DFT results

- OSeTh (space group P4/nmm): r²SCAN calculated bandgap energy 1.24 eV; vs measured: band gap 1.65 eV (single crystal, single-crystal optical absorption)
- B2CsO6V (space group Pmn2_1): HSE06 calculated bandgap energy 4.07 eV
- TiO2-II (space group Pbcn): r2SCAN+rVV10 calculated bandgap energy 3.06 eV; vs measured: TiO2 (Pbcn): band gap 3.18 eV (powder, nanostructure, valence-loss EELS and UV-VIS diffuse reflectance)
- InSe2Y (space group R-3m): HSE06 calculated bandgap energy 1.25 eV
- BPrS3 (space group Pna2_1): HSE06 (remark: 4f levels left out) calculated bandgap energy 3.37 eV
- double perovskite Ba2MgO6Te: HSE06 calculated bandgap energy 3.94 eV
- AgIrLaSn2 (space group P4/nmm): r²SCAN calculated bandgap energy 0.00 eV
- tetragonal Ruddlesden-Popper Hf2O7Sr3: HSE06 calculated bandgap energy 5.27 eV
- KP2Rh2 (space group I4/mmm): vdW-DF3-opt2 calculated bandgap energy 0.00 eV
- AsSe2Tl (space group P2_1): r²SCAN calculated bandgap energy 1.35 eV
- CdSSeZn (space group R3m): DD-RSH-CAM with spin-orbit coupling calculated bandgap energy 2.71 eV; vs measured: Cd0.5Zn0.5S0.5Se0.5 (wurtzite, P63mc): band gap 2.45 eV (film, 300 K, optical transmission)
- GeO8Zr3 (space group I-42m): r²SCAN calculated bandgap energy 4.60 eV
- AcRhSi3 (space group I4mm): r²SCAN calculated bandgap energy 0.00 eV
- BiTa9 (space group C2/m), ISPIN = 1: r2SCAN+rVV10 calculated bandgap energy 0.00 eV
- Ga2Sr (space group P6/mmm): r²SCAN calculated bandgap energy 0.00 eV
- O4SiZn2 (space group I-42d): HSE06 calculated bandgap energy 4.74 eV; vs measured: O4SiZn2 (willemite, R-3): band gap 5.4 eV